Calculated properties

Calculations on an ultrathin sheet of Cr₂ICl₅ with revPBE yield a net magnetic moment μ of 0.8 Bohr magnetons per atom.
With GLLB-SC, we obtain for Cd₂PI (P3m1, #156) a calculated energy band gap of 0.8 eV.
Calculations on Na₂LiCo₃O₆ (100) (C2/m, #12) (12.6 Å thick) with LDA+U yield an E_vac − E_VBM of 4.2 eV.
Calculations on the (001) surface of IrPtSi2 (P21/m) (18.3 Å film) with optB86b-vdW yield a vacuum work function of 4.9 eV.
With PBE+D3, we obtain for the (11-20) surface of Li3N (P6/mmm) (12.6 Å film) a calculated smallest valence-to-conduction band gap at the same k-point of 1.096 eV.
Calculations on the (010) surface of PdSeS (Pca21) (11.4 Å film) with HSE06 (remark: doubtful: the step to a band edge, which was taken from another method's bands, may not hold here) yield an E_vac − E_VBM of 5.5 eV.
Calculations on the (11-20) surface of Cd2ZnTe3 (P3m1) (9.2 Å film) with LDA yield an E_vac − E_VBM of 5.5 eV.
Calculations on W₃Mo (0001) (R-3m, #166) (3.7 Å thick) with r2SCAN yield a vacuum work function of 4.1 eV.
In experiments on In (I4/mmm), the mean surface energy is 0.63 J/m² (generally measured just below melting point). With PET-MAD-S 1.6 (machine-learned potential), we obtain for face-centered tetragonal In (100) (8.4 Å thick) a γ_surf of 0.4 J/m2.
Calculations on a neutral N vacancy (next to 3 Al and 1 Sc) in ScAlN2 (P3m1) (36-atom cell) with PBEsol yield a net μ_spin per cell of 0.999 μB and a highest spin moment of any atom of 0.173 μB.
Experimentally, undoped CuSbS2 (Pnma) has a band gap of 1.5 eV. With HSE06, we obtain for S-site Se (3-fold site) in CuSbS₂ (Pnma, #62) (substituted fraction x = 1/16) a calculated largest spacing between adjacent energy levels near the Fermi level of 1.389 eV and a calculated energy of the lowest unoccupied state relative to the highest occupied state of 1.389 eV.
With PBEsol, we obtain for ZrVC₂ (R-3m, #166) a DOS within ~0.4 eV of EF of 0.414 states/eV per atom.
Calculations on SnGeSi₂O₈ (P3, #143) with rigid-ion Morse (force field) (remark: doubtful: the cell and its end members may not have kept one structure) yield a mixing enthalpy with respect to P321 GeSiO₄ and P321 SnSiO₄ of -2.214 meV atom⁻¹.
Calculations on an ultrathin sheet of RuFeBr₆ (R3, #146) (N = 2 layers) with rev-vdW-DF2 yield a vacuum work function of 6.1 eV.
Calculations on an ultrathin sheet of BiSc₂SbTe₆ with r2SCAN (remark: doubtful) yield an E_vac − E_VBM of 5.4 eV.
When bulk SiO2 (P42/mnm) is measured, the optical gap is 8.75 eV (single crystal, 290 K, optical absorption threshold). Calculations on rutile-type SiO₂ (100) (10.6 Å thick) with r2SCAN yield a calculated energy band gap of 5.3 eV.
With PBE, we obtain for a neutral N vacancy (next to 3 Si) in Ge3Si3N8 (P-6) (28-atom cell) a net μ_spin per cell of 1 μB and a highest spin moment of any atom of 0.048 μB.
Calculations on Co3Ru (P63/mmc) with PBEsol yield a cell length a of 5.013 Å and a c-axis length of 3.999 Å.
Calculations on a sheet of 3R-MoSe2 (R3m) (4 layers) with rev-vdW-DF2 yield a directional harmonic mean hole mass ⟨1/mh*⟩⁻¹ of 0.835 m_0.
With PBEsol, we obtain for Pd₂GeSi (010) (P2₁/m, #11) (6.9 Å thick) an average nearest-neighbor distance of 2.396 Å, a distance between the top and bottom atomic planes of the slab of 5.259 Å and a minimum distance between any two atoms of 2.343 Å.
Calculations on a neutral native C interstitial in TiNbAlC (P-3m1, #164) (32-atom host supercell) with r2SCAN yield a DOS within ~0.4 eV of EF of 0.357 states/eV per atom.
With MACE-MPA-0 (machine-learned potential), we obtain for Al₄Ta₃NbO₁₆ (Immm, #71) a G_VRH of 108.7 GPa, an isotropic Young's modulus in the Voigt–Reuss–Hill (VRH) scheme of 276.3 GPa, a Γ-point frequency of the computational cell's topmost phonon branch of 796.8 1/cm, a mixing enthalpy with respect to Cmmm AlNbO₄ and Cmmm AlTaO₄ of -0.229 meV atom⁻¹, a Poisson's ratio (Voigt–Reuss–Hill average) of 0.270 and a speed of sound (longitudinal, polycrystalline) of 7.290 km s⁻¹.
Calculations on ZnB₂CSi (Pmn2₁, #31) with AM05 yield a DOS within ~0.4 eV of EF of 0.126 states/eV per atom.
Calculations on N-site O (site 1 of 6) in YAl₃In₂N₆ (P3m1, #156) (substituted fraction x = 1/24) with r²SCAN+D3(BJ)-ATM yield a substitution energy of -2.4 eV.
Calculations on Al-site In in SrAlSi (P-6m2, #187) (substituted fraction x = 1/8) with PBEsol yield a substitution energy of 0.2 eV.
Calculations on Cs₂O (11-20) (R-3m, #166) (6.4 Å thick) with PBE+D3(BJ) (remark: doubtful: it includes the strain energy of another functional's geometry) yield a γ_surf of 0.3 J/m2.
Calculations on ScInN₂ (100) (C2/m, #12) (20.4 Å thick) with LDA yield an average nearest-neighbor distance of 2.220 Å, a distance between the top and bottom atomic planes of the slab of 18.18 Å and a minimum distance between any two atoms of 2.121 Å.
With MS2, we obtain for GeSiO₄ (010) (Cmmm, #65) (9.2 Å thick) (remark: doubtful: it includes the strain energy of another functional's geometry) a γ_surf of 1.3 J/m2.
When In2O3 (Ia-3) is measured, the electron affinity is 4.45 eV. Calculations on rhombohedral In₂O₃ (0001) (9.7 Å thick) with r2SCAN yield an EA of 4.8 eV.
Calculations on N-site C (site 2 of 2) in β-Si₃N₄ (P6₃/m, #176) (12.5% C substitution) with rSCAN (remark: doubtful) yield a net μ_spin per cell of 0.111 μB and a highest spin moment of any atom of 0.056 μB.
With WC, we obtain for the (100) surface of GaPO4 (I-4) (4.9 Å film) an EA of 5.2 eV.
Experimentally, InGaO3 (C2/m) has a band gap of 3.3 eV (β-Ga2O3 type, approximate). With revPBE+D3(BJ), we obtain for monoclinic InGaO3 (C2/m) a calculated energy band gap of 1.5 eV.